DFT results

Formula	Space group	System	Functional	Computed minimum vertical band gap [eV]	expt.
trigonal ordered Ga₀.₅In₀.₅N	P3m1	-	GW (G₀W₀@PBE)	0.954	Ga0.5In0.5N (alloy, wurtzite, P63mc): band gap 1.75 eV (film, 295 K, optical absorption)
triclinic ordered Sn₀.₂₅Ge₀.₂₅Si₀.₅O₂	P1	biaxially strained by +1.5% in the (001) plane	DFT-PBE	2.895	-
BiSbSe3	-	sheet, -1% uniaxial strain along a shortest lattice vector	r²SCAN+D3(BJ)	1.277	-
hexagonal boron nitride	-	+3.6% [11̄00] uniaxial strain	DFT (LDA)	3.275	BN (hexagonal (h-BN), P63/mmc): smallest direct gap 6.4 eV (film, 300 K, photocurrent spectroscopy)